Calculated properties

CaB2O4 in Pbcn was studied in DFT-r2SCAN, where its modulus of rigidity equals 41 GPa and its modulus of elasticity equals 106 GPa. Mg3TaIr4 in Im-3m was studied in DFT-r2SCAN, where its modulus of rigidity equals 106 GPa and its modulus of elasticity equals 271 GPa. Within DFT-r2SCAN, Ba2WO3F4 in Cc is found to have a modulus of rigidity of 30 GPa and a modulus of elasticity of 78 GPa. orthorhombic Al2SrSe4 in Cccm, No. 66 was studied in DFT-r2SCAN, where its modulus of rigidity equals 21 GPa and its modulus of elasticity equals 53 GPa. rhombohedral V2NbC2 in R-3m, No. 166 was studied in DFT-r2SCAN, where its modulus of rigidity equals 132 GPa and its modulus of elasticity equals 335 GPa. Within DFT-PBEsol, monoclinic Sc6Se2S3 in C2/m, No. 12 is found to have a modulus of rigidity of 43 GPa and a modulus of elasticity of 112 GPa. orthorhombic Ti4CO in Imma, No. 74 was studied in DFT-r2SCAN, where its modulus of rigidity equals 92 GPa and its modulus of elasticity equals 234 GPa. Within DFT (LDA), YAl3N4 in Cm is found to have a modulus of rigidity of 60 GPa and a modulus of elasticity of 161 GPa. tetragonal Hf3LiN4 in I4/mmm, No. 139 was studied in DFT-r2SCAN, where its modulus of rigidity equals 179 GPa and its modulus of elasticity equals 430 GPa. hexagonal AlPtTi in P6_3/mmc, No. 194 was studied in DFT-PBEsol, where its modulus of rigidity equals 49 GPa and its modulus of elasticity equals 135 GPa. Within DFT-r2SCAN, tetragonal Pb2Pd7Ti in I4/mmm, No. 139 is found to have a modulus of rigidity of 34 GPa and a modulus of elasticity of 93 GPa. monoclinic NbZr3C4 in C2/m, No. 12 was studied in DFT-PBEsol, where its modulus of rigidity equals 189 GPa and its modulus of elasticity equals 455 GPa. Within DFT-r2SCAN, trigonal WTi2O6 in P-31m, No. 162 is found to have a modulus of rigidity of 125 GPa and a modulus of elasticity of 323 GPa. Within DFT-r2SCAN, orthorhombic PtCa2O4 in Pbam, No. 55 is found to have a modulus of rigidity of 63 GPa and a modulus of elasticity of 164 GPa. Within DFT-r2SCAN, orthorhombic PdSr2Ge3 in Fmmm, No. 69 is found to have a modulus of rigidity of 38 GPa and a modulus of elasticity of 94 GPa. hexagonal Zr3InN2 in P6_3/mmc, No. 194 was studied in DFT-PBEsol, where its modulus of rigidity equals 98 GPa and its modulus of elasticity equals 246 GPa. Within r2SCAN+rVV10, rhombohedral SnIn2ZnO6 in R3, No. 146 is found to have a modulus of rigidity of 64 GPa and a modulus of elasticity of 171 GPa. perovskite HfCaO3 was studied in DFT-r2SCAN, where its modulus of rigidity equals 101 GPa and its modulus of elasticity equals 253 GPa. hexagonal Ga9Mn3Ge in P6_3/mmc, No. 194 was studied in DFT-r2SCAN, where its modulus of rigidity equals 20 GPa and its modulus of elasticity equals 53 GPa. Within DFT-r2SCAN, Ba3AlSb3 in Cmce is found to have a modulus of rigidity of 17 GPa and a modulus of elasticity of 44 GPa. tetragonal FeLi2I4 in P-42m, No. 111 was studied in DFT-r2SCAN, where its modulus of rigidity equals 5 GPa and its modulus of elasticity equals 14 GPa. V in Im-3m was studied in DFT-PBEsol, where its modulus of rigidity equals 37 GPa and its modulus of elasticity equals 104 GPa. In experiments on V (Im-3m), the shear modulus is 46.8 GPa (ultrasonic) and the Young's modulus is 130 GPa (293 K). CuTlAs in P4/nmm was studied in r2SCAN+rVV10, where its modulus of rigidity equals 10 GPa and its modulus of elasticity equals 28 GPa. orthorhombic TcTi2Hf in Immm, No. 71 was studied in DFT-r2SCAN, where its modulus of rigidity equals 74 GPa and its modulus of elasticity equals 190 GPa. Nb3AsTe3 in P63/m was studied in r2SCAN+rVV10, where its modulus of rigidity equals 50 GPa and its modulus of elasticity equals 123 GPa. Within r2SCAN+rVV10, orthorhombic AgGe2Te3 in Immm, No. 71 is found to have a modulus of rigidity of 27 GPa and a modulus of elasticity of 70 GPa. monoclinic Ga8TmGd7O24 in Cm, No. 8 was studied in DFT-r2SCAN, where its modulus of rigidity equals 91 GPa and its modulus of elasticity equals 237 GPa. monoclinic SrBiO5N in Cm, No. 8 was studied in DFT-r2SCAN, where its modulus of rigidity equals 23 GPa and its modulus of elasticity equals 59 GPa. tetragonal ZnIr2B2 in I4/mmm, No. 139 was studied in DFT-r2SCAN, where its modulus of rigidity equals 124 GPa and its modulus of elasticity equals 318 GPa. monoclinic InCu5Pt6 in P2/m, No. 10 was studied in DFT-r2SCAN, where its modulus of rigidity equals 62 GPa and its modulus of elasticity equals 170 GPa. Within DFT-r2SCAN, Ni2GaGe3 in P-4m2 is found to have a modulus of rigidity of 44 GPa and a modulus of elasticity of 118 GPa. orthorhombic CuHfGe in Pnma, No. 62 was studied in DFT-PBEsol, where its modulus of rigidity equals 78 GPa and its modulus of elasticity equals 201 GPa.